First-principles data

With PBE+D3(BJ), we obtain for Al$_4$In$_3$P$_3$As$_4$ (R3m, rhombohedral) (at a pressure of 3 GPa) an electron effective mass of 0.36 m0.

Calculations on VTi$_3$Ge$_4$Si$_4$ (Imm2, orthorhombic) (in the unit cell of VMo$_3$Ge$_4$Si$_4$) with revTPSS yield an electronic DOS in a window of about ±0.4 eV centered on the Fermi energy of 0.635 states/eV per atom.

Calculations on NaLiIr2O4 (P2/m) with PBEsol+U (remark: doubtful) yield a direction-averaged hole mass m$_h$ (harmonic mean) of 2.061 m0.

With r²SCAN, we obtain for VTi$_3$HfN$_5$ (Cm, monoclinic) ((100)-plane biaxial strain: +2%, cell clamped out of plane) an electronic DOS in a window of about ±0.2 eV centered on the Fermi energy of 0.369 states/eV per atom, an E$_{strain}$ of 15.03 meV per atom and a mean in-plane stress σ$_∥$ (positive = tensile) of 12.19 GPa.

With PBEsol, we obtain for ordered Si$_{0.0625}$Ge$_{0.9375}$ (P3m1, trigonal) ((0001) biaxial strain, ε = +2%) (remark: doubtful) an E$_{strain}$ of 8.588 meV per atom.

Calculations on PbBr$_2$ (lead bromide) (P6$_3$mc, hexagonal) with LDA yield a lowest Γ-point phonon frequency excluding acoustic modes (imaginary reported as negative) of 20.69 cm-1.

Calculations on PbSnSSe (P3m1, trigonal) with PET-OMat-S (machine-learned potential) (remark: doubtful: it includes the strain energy of another functional's geometry) yield an E$_f$ of -0.41 eV per atom.

Calculations on Cu$_2$CsBr$_3$ (Cmcm, orthorhombic) (at a pressure of 2 GPa) with PBEsol yield an a-axis length of 9.382 Å, a length of lattice vector b of 11.67 Å, a cell length c of 5.516 Å, a volumetric mass density of 5.497 g/cm^3, an average distance from each atom to its closest neighbor of 2.598 Å and a minimum first-shell distance around Cu of 2.413 Å. As measured, Cu2CsBr3 (Cmcm) has a = 9.871, b = 12.348, c = 5.813 Å (diffraction, on the paper's own axes).

With GFN1-xTB (tight binding), we obtain for ordered AlAs$_{0.5}$P$_{0.5}$ (P3m1, trigonal) (ordering with P3m1 symmetry, 33% of pairs unlike) a volume per atom of 21.5 A^3/atom.

With PBE+rVV10L, we obtain for FeMn (P4/mmm, tetragonal) (remark: doubtful) a volume per atom of 10.3 A^3/atom.

With PBE, we obtain for SnTaGe2 (P3m1, #156) an electronic DOS in a window of about ±0.2 eV centered on the Fermi energy of 0.652 states/eV per atom and an avg. Fermi velocity v$_F$ of 3.127 10⁵ m/s.

With PBE, we obtain for Ni$_2$Pd$_2$SiGe$_3$ (Pm, monoclinic) ((001) biaxial strain, ε = +1.2%) an a-axis length of 5.713 Å, a length of lattice vector b of 3.512 Å, a cell length c of 5.970 Å, a volumetric mass density of 7.987 g/cm^3, an average distance from each atom to its closest neighbor of 2.400 Å and a minimum first-shell distance around Ge of 2.362 Å.

With SevenNet-l3i5 (machine-learned potential), we obtain for LaYAl2O6 (Pm) a volume per atom of 12.7 A^3/atom.

Calculations on MgCdTe2 (P3m1) (-0.75% biaxial strain in the (0001) plane) with r²SCAN yield a direction-averaged hole mass m$_h$ (harmonic mean) of 0.350 m0.

With PBEsol, we obtain for CoMnSc (Imma, orthorhombic) (remark: not the ground state) a maximum first-shell bond length around manganese of 2.426 Å.

Calculations on CoPtFe$_2$ (Pmmm, orthorhombic) with r²SCAN (remark: doubtful: it includes the strain energy of another functional's geometry) yield an E$_f$ of -0.15 eV per atom.

Calculations on YTiAl2O6 (I-42m) (on the lattice of YLuAl2O6) with PBEsol0 yield a calculated band gap of 3.22 eV.

With MACE-MPA-0+D3(BJ) (machine-learned potential), we obtain for ZrSiS (P4/nmm) (+2.4% biaxial strain in the (001) plane, other dimensions held) a lowest Γ-point phonon frequency excluding acoustic modes (imaginary reported as negative) of 136.9 cm-1.

Calculations on Sr2FeTaO6 (P4/mmm) with SevenNet-0 (machine-learned potential) yield a volume per atom of 13.1 A^3/atom. Measurements on Sr2FeTaO6 (P21/c) find a volume of 12.57 Å³/atom (diffraction).

With PBEsol, we obtain for ordered Sc$_{0.5}$In$_{0.5}$N (P3m1, trigonal) ((0001) biaxial strain, ε = +2.4%) a calculated band gap of 1.06 eV.

With optB88-vdW, we obtain for WSSe (P-3m1, trigonal) an E$_f$ of -0.77 eV per atom.

Calculations on a nanosheet of ScGe$_2$SbS$_5$ (-1% uniaxial strain along the shortest lattice vector) with HSE06 (remark: doubtful) yield an E$_{vac}$ − E$_{VBM}$ of 6.82 eV.

Calculations on NaRbH$_2$O$_2$ (Pm, monoclinic) with MACE-MPA-0 (machine-learned potential) yield a volume per atom of 17.5 A^3/atom.

With r²SCAN, we obtain for α-Fe2O3 (R-3c) (no spin) (remark: doubtful) an a-axis length of 4.715 Å, a cell length c of 13.29 Å and an average distance from each atom to its closest neighbor of 1.866 Å. Experiment gives Fe2O3 (corundum, R-3c) a = 5.035, c = 13.72 Å.

With PBE0@PBE, we obtain for cubic strontium zirconate (at a pressure of 5 GPa) a calculated minimum direct band gap of 6.287 eV.

Calculations on AlFeCaO$_4$ (Ccc2, orthorhombic) with r²SCAN yield a total magnetic moment per atom of 0.00 μ_B/atom.

Calculations on AlZr$_2$C MAX phase (P6$_3$/mmc, hexagonal) with LDA yield an electronic DOS in a window of about ±0.2 eV centered on the Fermi energy of 0.338 states/eV per atom.

With LDA, we obtain for NbLuP$_2$I$_2$ (Pm, monoclinic) ((100)-plane biaxial strain: +4.5%, cell clamped out of plane) an electron effective mass of 1.04 m0.

Calculations on HfSe$_2$ (hafnium diselenide) (Pa-3, cubic) with HSE06 yield a calculated band gap of 0.59 eV. Measurements on HfSe2 (1T) find a band gap of 1.1 eV (indirect).

Calculations on a nanosheet of InS (indium monosulfide) (-1.2% uniaxial strain along the shortest lattice vector) with PBEsol yield an E$_{vac}$ − E$_{VBM}$ of 6.42 eV.

With LDA, we obtain for Sr2CuWO6 (Fm-3m) a volume per atom of 11.9 A^3/atom. Experiment gives Sr2CuWO6 (I4/m) a volume of 12.40 Å³/atom (diffraction).

With LDA, we obtain for ZnLi$_6$Cl$_8$ (Fm-3m, cubic) an electron effective mass of 0.45 m0.